Calculated properties

[DFT-PBE] Y2ZnO4 [R3m], -3% biaxial strain in the (11-20) plane: ε_zz (z normal to the (11-20) plane) = 3.246 %
[rev-vdW-DF2] B2NP [P-6m2]: wavenumber of the lowest-lying optical phonon at the Brillouin zone centre (negative if imaginary) = -222.4 cm⁻¹
[DFT-PBE] Si2N2O (disilicon dinitride oxide) [Cmc2_1], +3% uniaxial strain along [010]: unit-cell edge length a = 8.893 Å, lattice parameter b = 5.714 Å, lattice parameter c = 4.881 Å, density = 2.683 g/cm^3, average nearest-neighbour interatomic distance = 1.677 Å, minimum first-shell coordination distance d_min of Si = 1.638 Å; vs experiment: Si2N2O (Cmc21): a = 8.871, b = 5.491, c = 4.85 Å (diffraction, on the paper's own axes); unstrained Si2N2O (Cmc21): density = 2.8 g/cm³ (theoretical (fully dense) density)
[PBE0@PBE] H2SeO3 [P1]: calculated E_gap = 6.8 eV
[rVV10] GaP (gallium phosphide) [I4mm], at 1.5 GPa (remark: without LO-TO splitting): highest Γ-point phonon frequency = 305 cm⁻¹; vs experiment: GaP (zinc blende, F-43m) at ambient pressure: highest zone-centre phonon = 367 cm⁻¹ (Raman spectroscopy)
[DFT-r2SCAN] NbMoCN [R3m], -2% biaxial strain in the (0001) plane: electronic DOS in a window of about ±0.2 eV centered on the Fermi energy = 0.339 states/eV per atom, Fermi-surface average of v_F = 5.778 10⁵ m/s
[DFT-PBE] TaVN2 [P3m1], -1% biaxial strain in the (0001) plane: electronic DOS in a window of about ±0.2 eV centered on the Fermi energy = 0.391 states/eV per atom, Fermi-surface average of v_F = 2.469 10⁵ m/s, strain energy = 2.327 meV atom⁻¹, half-trace of the in-plane stress tensor (compression negative) = -3.235 GPa
[DFT (LDA)] Y3GaAl4O12 [R3] (remark: doubtful: it includes the strain energy of another functional's geometry): formation energy = -3.6 eV per atom
[PBE+D3(BJ)] HfZr3S2Se6 [Pm], -1.5% uniaxial strain along [010]: unit-cell edge length a = 6.429 Å, lattice parameter b = 3.652 Å, lattice parameter c = 12.01 Å, density = 5.832 g/cm^3, average nearest-neighbour interatomic distance = 2.609 Å, minimum first-shell coordination distance d_min of Hf = 2.528 Å
[DFT-r2SCAN] TiCu [P4/mmm]: calculated E_gap = 0.0 eV
[DFT-PBE] EuFe2PAs [I4mm], -0.8% uniaxial strain along [100]: atomic volume = 16 Å³ per atom
[SCAN] V13Co3 [P4/mmm]: calculated E_gap = 0.0 eV
[DFT-PBEsol] CaMgTi2P4 [P4/mmm]: electronic DOS in a window of about ±0.2 eV centered on the Fermi energy = 0.333 states/eV per atom
[r2SCAN0] W4S5Se3 [Pm], Pm order with 54% unlike pairs: calculated E_gap = 2.1 eV
[DFT-HSE06] Ge2SbScSe5, two-dimensional structure, -2% biaxial strain in its plane (remark: doubtful): IP = 4.6 eV
[CHGNet 0.3.0 (machine-learned potential)] HfZr2SnO8 [Amm2], +1% biaxial strain in the (010) plane, other dimensions held: strain energy = 2.155 meV atom⁻¹, half-trace of the in-plane stress tensor (compression negative) = 2.829 GPa
[DFT-PBEsol] Ba2FeNbO6 (barium iron niobate) [P4/mmm], +3.6% uniaxial strain along [001] (remark: not the ground state): electronic DOS in a window of about ±0.2 eV centered on the Fermi energy = 0.241 states/eV per atom, spin polarization P close to the Fermi level = -47.82 %, largest on-site spin moment = 3.093 μ_B, strain energy = 6.305 meV atom⁻¹, stress along the uniaxial loading direction (positive for tension) = 4.089 GPa
[DFT-PBEsol] SnPbO3 [Amm2], -1.2% biaxial strain in the (001) plane: atomic volume = 14 Å³ per atom; vs experiment: unstrained SnPbO3 (Fd-3m): volume = 15.39 Å³/atom (diffraction)
[PET-OMAD-S (machine-learned potential)] Sc2BC2 [I4/mmm]: atomic volume = 12 Å³ per atom
[DFT-PBE] epsilon-tantalum nitride [P-62m]: electronic DOS in a window of about ±0.2 eV centered on the Fermi energy = 0.094 states/eV per atom
[DFT-PBE] Ga2NAs [R3m], +0.75% shear strain between [11-20] and [0001]: electronic DOS in a window of about ±0.2 eV centered on the Fermi energy = 0.143 states/eV per atom, strain energy = 0.127 meV atom⁻¹, shearing stress = 0.311 GPa
[CHGNet 0.3.0 (machine-learned potential)] K2BrI [P4/mmm], +6.75% shear strain between [100] and [001]: strain energy = 0.087 meV atom⁻¹, shearing stress = 0.013 GPa
[MACE-MPA-0 (machine-learned potential)] Tl2ZnSnS4 [C2/m]: G_Hill = 13.45 GPa, aggregate Young's modulus Y (VRH) = 34.08 GPa, ν_H = 0.267, v_L (polycrystal) = 2.616 km/s, v_t (polycrystal) = 1.475 km/s, Debye temperature derived from elastic moduli = 168.9 K
[DFT-PBE] hexagonal zinc telluride [P6_3mc], +2.4% biaxial strain in the (0001) plane (remark: without LO-TO splitting): highest Γ-point phonon frequency = 164 cm⁻¹; vs experiment: unstrained ZnTe (zinc blende, F-43m): highest zone-centre phonon = 177 cm⁻¹ (single crystal, 300 K, off-resonance Raman)